Computed values

Crystal  Space group  Case  Method  Remark  Result  measured
ThCoGa3  I4mm  -  LDA  -  magnetic moment per atom 0.00 Bohr magnetons per atom  -
La2ScAlO6  R-3  -  r2SCAN  -  ion-clamped dielectric constant 4.57; lowest optical phonon frequency ω_opt(Γ) 34 cm⁻¹; frequency of the highest optical mode at the Γ point (LO–TO splitting included) 731 cm⁻¹  -
rock-salt YBi  Fm-3m  -  r2SCAN+rVV10  -  calculated Eg 0.00 eV  band gap 0 eV (metallic, no gap)
C14 Al₂Hf  -  H in an interstitial position  r2SCAN  -  binding energy of a single interstitial H atom -0.40 eV; partial atomic volume of a single added H atom 3.0 Å^3; net spin moment change of the simulation cell after inserting one hydrogen atom 0.00 μB  -
ZnTe:Li (N_Li = 10^19.7 cm⁻³, T_growth = 1000 °C, anion share = 0.9)  -  -  VASP (PBEsol)  -  log10 of the free hole concentration p in cm⁻³ 19.75; acceptor energy level 0.0447 eV; base-10 logarithm of the compensating charge per cubic centimeter 17.54; log10 concentration at the solubility limit (at./cm³) 21.11; dopant supersaturation -0.411 eV  -
oxygen-bridged dimer of Si (left) and Si(O) (right), each capped with fluorine, subjected to +1% strain  -  -  VASP (PBE, initial state)  -  ΔBE(O 1s) -0.26 eV; ΔEB(Si 2p) of the right atom 0.99 eV  -
CoBe3Al2  Pmna  -  r2SCAN  -  density 3.76 g/cm3; energy relative to the most stable decomposition products 39 meV per atom; energy of cohesion 4.16 eV per atom; electronic DOS g(EF) 0.27 per eV per atom  -
trigonal PtSeS  P3m1  -  HSE06  -  calculated minimum direct band gap 1.23 eV  -
cubic zirconium tantalum carbide (ZrTa₃C₄)  Pm3̄m  -  r2SCAN  -  magnetic moment per atom 0.00 Bohr magnetons per atom  -
Cu: the Cu(111) surface with 2 Cu and 1 Si added, structure da077e  -  -  r2SCAN  -  energy relative to the starting structure -0.01 eV  -
triclinic copper zinc scandium sulfide (Cu₃ZnScS₄)  P1  ISPIN = 1  r2SCAN  -  calculated Eg 0.00 eV  -
hexagonal sodium barium antimonide (NaBaSb)  P6̄2m  -  r2SCAN+rVV10  -  magnetic moment per atom 0.00 Bohr magnetons per atom  -
hexagonal barium disilicide (202̄1) surface  P6/mmm  -  r2SCAN+rVV10  -  surface energy σ 0.70 J/m²  -
L12 Pt3Pb  Pm-3m  -  PBE  -  density 18.68 g/cm3; energy relative to the most stable decomposition products 40 meV per atom; energy of cohesion 4.96 eV per atom; electronic DOS g(EF) 0.32 per eV per atom  -
orthorhombic NaAuSn intermetallic  Pnma  (0 1 1) slab  r2SCAN  -  surface energy σ 0.58 J/m²  -
crystal of WSe₂ with niobium doping of 10^19.7 per cm³, thermally annealed at 650 °C following 675 °C growth at anion share 0.6 under hydrogen at 10^−0.5 bar  -  -  VASP (PBEsol with hybrid band edges)  an upper limit  base-10 logarithm of the compensating charge per cubic centimeter 12  -
Y2Se3  Fddd  -  r2SCAN+rVV10  -  density 4.82 g/cm3; energy relative to the most stable decomposition products -69 meV per atom; energy of cohesion 5.55 eV per atom  density 5.13 g/cm³
YZrSb  P4/nmm  (001) surface  PBE  -  work function 2.39 eV  -
K2PdO2  Immm  -  HSE06  -  calculated minimum direct band gap 3.55 eV  -
Ge3As2  C2/m  -  r2SCAN  -  atomic volume 25.0 Å^3/atom  -
hexagonal zirconium molybdenum gallium boride (Zr₃Mo₂Ga₃B)  P6₃/mcm  (213̄0) slab  r2SCAN  -  surface energy σ 2.09 J/m²  -
tetragonal ZnBiO₂Cl  P4mm  -  r2SCAN+D4  -  atomic volume 17.7 Å^3/atom  -
cubic nickel diselenide (1 0 0) surface  Fd3̄m  ISPIN = 1  r2SCAN+rVV10  -  surface energy σ 0.62 J/m²  -
monoclinic beryllium gallium bromide (BeGa₂Br₄)  P2₁  -  r2SCAN+rVV10  -  hole effective mass in the heaviest direction 2.42 m_e; energy separation to the next band at the valence band maximum 0.10 eV; smallest splitting between the lowest and next conduction bands near the conduction band minimum 0.11 eV; minimum splitting between the top two valence bands near the VBM 0.06 eV; absolute CBM offset between spin channels 0.00 eV; magnitude of the exchange splitting of the valence band edge 0.00 eV  -